Simulation summary

Q: What does SCAN give for Li2TaNbO6 (R3)?
A: The mean atomic volume is 11.2 Å³ per atom.

Q: What does DFT (PBEsol) give for Al5P4As (I-4)?
A: The mean atomic volume is 20.9 Å³ per atom.

Task: estimate the MACE-MPA-0 (machine-learned potential) result for VZr3 (Fm-3m).
Answer: mean atomic volume 20.8 Å³ per atom

Task: estimate the DFT (PBEsol) result for AlGaSn6Zr10 (P-31m).
Answer: mean atomic volume 20.8 Å³ per atom

Task: estimate the SevenNet-0 (machine-learned potential) result for cubic perovskite RbMgF3 (Pm-3m).
Answer: mean atomic volume 14.1 Å³ per atom

Task: estimate the DFT-LDA result for BaBrCuO2Sr (R3m).
Answer: mean atomic volume 22.9 Å³ per atom

As measured, V2O3 (R-3c) has a volume of 9.88 Å³/atom (diffraction).
Task: estimate the DFT (PBE) result for corundum-type V2O3 (R-3c).
Answer: mean atomic volume 9.8 Å³ per atom

Q: What does DFT (PBE) give for RuPtAuCu (Pmm2)?
A: The mean atomic volume is 15.0 Å³ per atom.

Task: estimate the DFT (PBEsol) result for Al9Ta2W (Fmmm).
Answer: mean atomic volume 15.3 Å³ per atom

As measured, PbI2 (R-3m) has a volume of 41.84 Å³/atom (diffraction).
Task: estimate the r2SCAN+D3(BJ) result for 10H-lead iodide.
Answer: mean atomic volume 43.0 Å³ per atom

Task: estimate the DFT (PBEsol) result for ordered Ge0.5Si0.5O2 (P-421m).
Answer: mean atomic volume 8.6 Å³ per atom

Q: What does DFT (PBEsol) give for AlGaSe3 (Cc)?
A: The mean atomic volume is 24.4 Å³ per atom.

Task: estimate the MACE-MPA-0 (machine-learned potential) result for MnPd4Zn (P21/m) (remark: not the ground state).
Answer: mean atomic volume 15.1 Å³ per atom

Q: What does PET-OMAD-S (machine-learned potential) give for HgINa2S (P4/mmm)?
A: The mean atomic volume is 29.6 Å³ per atom.

Task: estimate the PBE+D3(BJ) result for HfS3SnTe (Pm).
Answer: mean atomic volume 25.0 Å³ per atom

When MgSO4 (Cmcm) is measured, the volume is 10.96 Å³/atom (4 K, diffraction).
Q: What does DFT (PBEsol) give for magnesium sulfate (MgSO4) (Cmcm)?
A: The mean atomic volume is 11.8 Å³ per atom.

Task: estimate the r2SCAN meta-GGA result for AlGaN6Sc4 (C2/m).
Answer: mean atomic volume 10.5 Å³ per atom

Q: What does SevenNet-0 (machine-learned potential) give for monoclinic lithium zirconate?
A: The mean atomic volume is 10.5 Å³ per atom.

Experiment gives OsO2 (P42/mnm) a volume of 10.75 Å³/atom (diffraction).
Task: estimate the PW91 result for rutile osmium dioxide.
Answer: mean atomic volume 10.9 Å³ per atom

Q: What does r2SCAN+D3(BJ)-ATM give for Ag3Cu (Pm-3m)?
A: The mean atomic volume is 15.7 Å³ per atom.

Task: estimate the DFT (PBEsol) result for CuAuIn2 (Cmmm).
Answer: mean atomic volume 20.6 Å³ per atom

Q: What does DFT (PBE) give for KNaZn2F6 (Fm-3m)?
A: The mean atomic volume is 13.7 Å³ per atom.

Measurements on Ga2O3 (C2/m) find a volume of 10.44 Å³/atom (273 K, diffraction).
Task: estimate the MACE-MPA-0+D3(BJ) (machine-learned potential) result for beta-gallium oxide.
Answer: mean atomic volume 10.7 Å³ per atom

In experiments on Sn (I4/mmm), the volume is 29.51 Å³/atom (diffraction).
Task: estimate the DFT (PBE) result for bct tin (I4/mmm).
Answer: mean atomic volume 27.7 Å³ per atom